Computed values

Na2La2Si3O10 (I4/mmm), -0.8% biaxial strain in the (001) plane by PBEsol => directionally averaged hole effective mass (harmonic mean) 1.288 m_e, strain energy per atom 1.530 meV/atom, mean in-plane stress σ∥ (positive = tensile) -2.934 GPa
Y2TaNbO8 (C2), +2.25% biaxial strain in the (010) plane by PBE => volume 12.8 Å3/atom
C5Nb2Ta2W (R-3m, #166) by PBEsol => lattice parameter a 3.129 Å, c-axis length 38.26 Å, volumetric mass density 12.15 g/cc, mean NN distance 2.202 Å
Nb2Se5 (I4/mmm, #139) by r²SCAN+rVV10 => density of states N(E) averaged over approximately EF ± 0.2 eV 0.499 states/eV per atom
AlAsGaN (Pmm2, #25), under uniaxial strain of -0.75% in the [100] direction by r2SCAN => density of states N(E) averaged over approximately EF ± 0.2 eV 0.094 states/eV per atom, strain energy per atom 0.467 meV/atom, uniaxial stress σ (positive in tension) -1.085 GPa
InAl5N6 (Cm) by PET-MAD-S 1.6 (machine-learned potential) => formation enthalpy -1.35 eV atom⁻¹
Al2As3In (P3m1, #156) by PET-OMAD-S (machine-learned potential) => volume 24.6 Å3/atom
CaTe2 (Pa-3, #205) by PBE => Hill shear modulus 9.97 GPa, Young's modulus (Voigt–Reuss–Hill average) 26.83 GPa, elastic constant C11 47.20 GPa, elastic constant C12 19.82 GPa, elastic constant C44 8.05 GPa
NaSn2AsBr2 (P-6m2) by PBEsol => lowest zone-center optical phonon frequency (negative if imaginary) 46.20 cm^-1
ordered CuGa0.5Al0.5O2 (P-3m1, #164), (0001) plane strained biaxially by -3% by PBEsol => strain energy per atom 20.44 meV/atom, mean in-plane stress σ∥ (positive = tensile) -10.71 GPa
CoFeNi2 (Pmmm, #47) by PBEsol => volume 10.6 Å3/atom
zinc-blende aluminum nitride by B3LYP => computed band gap 5.24 eV; vs experiment: band gap = 5.4 eV (zincblende, 0 K)
InBSb2 (P3m1), +1.6% biaxial strain in the (11-20) plane by PBEsol => computed band gap 0.00 eV
As4BGaIn2 (I-4, #82), (100) plane strained biaxially by -1% by PET-OMat-S (machine-learned potential) => volume 23.0 Å3/atom
H6LaO6Y (P-6, #174) by MS2 => directionally averaged hole effective mass (harmonic mean) 1.059 m_e
AlGaO3 (Cm, #8), +3% biaxial strain parallel to (100), zero out-of-plane strain by PBE0@PBE => computed band gap 5.21 eV; vs experiment: AlGaO3 (alloy, R-3c): band gap = 6.45 eV (film, XPS energy-loss onset)
δ′-NbN (P63/mmc), +0.5% biaxial strain in the (0001) plane by PBE => volume 10.9 Å3/atom; vs experiment: unstrained NbN (P63/mmc): volume = 10.55 Å³/atom (diffraction)
Sn3CGe2 (I-4m2), +4.5% uniaxial strain along [110] by PBEsol => lattice parameter a 4.113 Å, c-axis length 17.16 Å, volumetric mass density 5.883 g/cc, mean NN distance 2.466 Å, minimum first-shell coordination distance d_min of Ge 2.597 Å, maximum distance from Ge to its first-shell neighbors 2.605 Å
RuSi2 (Fm-3m, #225) by MS2 => volume 15.1 Å3/atom
Ge4NiPtRu2 (Pm, #6), under uniaxial strain of -2% in the [100] direction by PBEsol => volume 14.6 Å3/atom
ordered Ga0.75Al0.25P0.25As0.75 (Amm2, #38), under uniaxial strain of +0.8% in the [010] direction by PBE => maximum distance from Al to its first-shell neighbors 2.462 Å, average strain perpendicular to the loading direction -0.177 %
GeSb2Te4 (GST124) (R3m, #160) by r²SCAN+rVV10 => energy difference ΔE with respect to the I-4m2 phase -103.5 meV/atom
ordered In0.5Ga0.5Te (P63mc, #186) by PBE+D3(BJ) (remark: doubtful: the gap is so narrow that the bands may be crossed or inverted) => computed band gap 0.07 eV
LiAuS (Fddd) by r2SCAN => volume 19.1 Å3/atom; vs experiment: volume = 18.69 Å³/atom (153 K, diffraction)
Sc7Cl10 (heptascandium decachloride) (C2/m, #12), -1.5% biaxial strain parallel to (001), zero out-of-plane strain by PBEsol => computed band gap 0.00 eV
Co7Mo3Nb2Zr (R3m, #160) by SevenNet-l3i5 (machine-learned potential) (remark: without LO-TO splitting) => highest optical phonon frequency at Γ 335 cm^-1
ordered In0.6Ga0.4P0.6As0.4 (R3m, #160), 1 GPa by PBEsol => lowest zone-center optical phonon frequency (negative if imaginary) 36.04 cm^-1
FeSe, sheet by LDA (remark: doubtful) => E_vac − EF 4.54 eV
CdO (cadmium oxide) (F-43m, #216), (110) plane strained biaxially by +1% by PBE => strain energy per atom 1.104 meV/atom, mean in-plane stress σ∥ (positive = tensile) 1.103 GPa
WMoS3Te (Imm2), -1.5% biaxial strain in the (010) plane by PBE+D3(BJ) => maximum distance from Mo to its first-shell neighbors 2.408 Å, strain perpendicular to the (010) plane 0.594 %
Al3BiO6 (R3, #146) by MACE-MPA-0 (machine-learned potential) => elastic constant C44 70.42 GPa, Poisson's ratio (Voigt–Reuss–Hill average) 0.290, longitudinal sound speed in the polycrystalline material 6.740 km s⁻¹, speed of sound (shear waves, polycrystal) 3.667 km s⁻¹, ΘD (elastic) 559.5 K
AlAs3Ba3 (Cmce, #64), +4.5% biaxial strain parallel to (001), zero out-of-plane strain by PBEsol (remark: doubtful) => strain energy per atom 33.68 meV/atom